| Crystal | Symmetry | Case | Method | Remark | Average volume per atom [Å³ per atom] | experiment |
|---|---|---|---|---|---|---|
| ZnHgCdS<sub>3</sub> | Pmm2, #25 | - | DFT (PBEsol) | - | 23 | - |
| CdK<sub>2</sub>SiTe<sub>4</sub> | I-42m, #121 | - | DFT (r2SCAN) | - | 34 | - |
| RhMoV<sub>2</sub> | Fm-3m, #225 | - | PET-OMat-S (machine-learned potential) | - | 14 | - |
| MgCaSeS | Amm2, #38 | -1.2% uniaxial strain parallel to [010] | DFT (PBEsol) | - | 23 | - |
| Pt<sub>2</sub>CsFr<sub>3</sub>H<sub>4</sub> | Amm2, #38 | (100) in-plane biaxial strain of +3% | hybrid DFT (HSE06) | - | 30 | - |
| ordered Cs<sub>0.5</sub>Rb<sub>0.5</sub>CdP | P4mm, #99 | - | MS-PBEl | - | 30 | - |
| PdFe<sub>3</sub>C | Pm-3m, #221 | - | MACE-MPA-0 (machine-learned potential) | - | 11 | - |
| Cd4ZnTe5 | R3m | - | AM05 | - | 34 | - |
| CdAuAgMgCa | C222<sub>1</sub>, #20 | - | DFT (PBEsol) | - | 22 | - |
| Ti<sub>4</sub>C | Pm-3m, #221 | - | MACE-MPA-0 (machine-learned potential) | - | 15 | - |
| ordered RbKAgAs<sub>0.5</sub>P<sub>0.5</sub> | Pm, #6 | - | DFT (LDA) | - | 28 | - |
| YInTe2 | Amm2 | - | MS-PBEl | - | 29 | - |
| YLa<sub>2</sub>F<sub>3</sub>At<sub>6</sub> | Cm, #8 | - | r2SCAN+D3(BJ) | - | 32 | - |
| Y<sub>2</sub>LaNC<sub>2</sub> | P-3m1, #164 | (0001) in-plane biaxial strain of -2% | DFT (r2SCAN) | - | 17 | - |
| Al4PAsSb2 | I-42m | - | DFT (LDA) | - | 25 | - |
| 1T-TiS<sub>2</sub> | - | - | GFN1-xTB (tight binding) | doubtful: it relaxed to a cell whose proportions differ from the given one's by over 8% | 17 | volume 19.14 Å³/atom (diffraction) |
| CaWO4 | P2/c | - | DFT (LDA) | - | 12 | CaWO4 (I41/a): volume 13.03 Å³/atom (diffraction) |
| AlNi<sub>2</sub>Ta | Fm-3m, #225 | - | PET-MAD-S 1.6 (machine-learned potential) | - | 13 | - |
| GeSi<sub>2</sub> | P3m1, #156 | - | Tersoff (force field) | - | 21 | - |
| MnTiBa<sub>2</sub>Se<sub>6</sub> | P-3m1, #164 | (0001) in-plane biaxial strain of +1.5% | SevenNet-l3i5 (machine-learned potential) | not the ground state | 26 | - |
| BiCoTe | Pmn2<sub>1</sub>, #31 | - | r2SCAN+rVV10 | - | 22 | - |
| ordered Ga<sub>0.2</sub>Al<sub>0.8</sub>N | I4/m, #87 | at 16 gigapascals | DFT (r2SCAN) | - | 8 | - |
| AgLiYBa | I4/mmm, #139 | - | r2SCAN+SOC | - | 30 | - |
| FeRuB2 | Imm2 | - | hybrid DFT (HSE06) | - | 9 | - |
| Si<sub>5</sub>C | I-4m2, #119 | at 2.5 gigapascals | mBEEF | - | 16 | - |
| ScAg<sub>2</sub>NaCl<sub>6</sub> | R-3, #148 | -1% uniaxial strain parallel to [1-100] | PET-OMat-S+D3(BJ) (machine-learned potential) | - | 23 | - |
| InHf<sub>3</sub>N<sub>4</sub> | Pm-3m, #221 | - | DFT (PBEsol) | - | 12 | - |
| Lu2PbI2 | R-3m | -1.5% biaxial strain in the (0001) plane | BEEF-vdW | - | 36 | - |
| PdMoNb | P4/nmm, #129 | (001) in-plane biaxial strain of +2% | hybrid DFT (HSE06) | - | 16 | - |
| SiH<sub>3</sub>Br | Cmc2<sub>1</sub>, #36 | at 1 gigapascals | HSE06+D3 | - | 16 | - |
| Li6YLuAs4 | C2/m | - | DFT (PBEsol) | - | 17 | - |
| AgLaOSe | P4/nmm, #129 | - | r2SCAN+D3(BJ) | - | 20 | - |